Calculated properties

When Rh2FeSn (I4/mmm) is measured, the saturation moment per atom is 0.925 μB. We ran r2SCAN meta-GGA on tetragonal Heusler Rh₂FeSn and found that its magnetic moment is 1.03 Bohr magnetons per atom. When LuCo₃B₂ (P6/mmm) is calculated with DFT (PBEsol), the magnetic moment is 0.00 Bohr magnetons per atom. We ran BLYP on chalcopyrite MnGeAs₂ (remark: in its own antiferromagnetic order) and found that its magnetic moment is 0.00 Bohr magnetons per atom. We ran HSE06 hybrid DFT on Mn₂Mo₃O₈ (P6₃mc) and found that its magnetic moment is 0.00 Bohr magnetons per atom. We ran MS2 on RuO2 (Pa-3) and found that its magnetic moment is 0.01 Bohr magnetons per atom. We ran SCAN on 2-MnP₄ (P1̄) and found that its magnetic moment is 0.00 Bohr magnetons per atom. We ran PBE0 on CeB₄ (P4/mbm) and found that its magnetic moment is 0.00 Bohr magnetons per atom. We ran SCAN on cubic UN and found that its magnetic moment is 0.67 Bohr magnetons per atom. Measurements on Co2B (I4/mcm) find a saturation moment per atom of 0.507 μB (Al2Cu type, bulk magnetic measurements). We ran PBE+D3 on Co₂B (I4/mcm) and found that its magnetic moment is 0.64 Bohr magnetons per atom. We ran PBE0 on CuSiO₃·H₂O (R3̄) (remark: in its own antiferromagnetic order) and found that its magnetic moment is 0.00 Bohr magnetons per atom. In experiments on FePd3 (Pm-3m), the saturation moment per atom is 1.1 μB (magnetic induction). We ran DFT (PBEsol) on L12 FePd3 (Pm-3m) and found that its magnetic moment is 1.07 Bohr magnetons per atom. As measured, NiTiO3 (R-3) has a saturation moment per atom of 0.446 μB (in a saturating field, 1.5 K, pulsed-field magnetisation). When ilmenite NiTiO3 (R-3) is calculated with HSE06+D3 (remark: D3 may have made this false; in its own antiferromagnetic order), the magnetic moment is 0.00 Bohr magnetons per atom.